Computed values

DFT-r2SCAN run on Hf1 N6 Ta3 (P2_1/m) finished: net spin moment = 0.00 Bohr magnetons per atom
DFT-r2SCAN run on kagome Fe3Sn2 (R-3m) finished: net spin moment = 1.47 Bohr magnetons per atom [measured: net moment = 1.18 μB/atom (roughly, at 5 K)]